First-principles data

Rb5K3S4 (space group Pm) by mBEEF -> cell volume per atom 34.5 Å³/atom
cubic rubidium magnesium chloride, (110) biaxial strain, ε = +0.5% by PBEsol+D3 -> cell volume per atom 24.4 Å³/atom [measured: unstrained RbMgCl3 (P63/mmc): volume = 25.54 Å³/atom (diffraction)]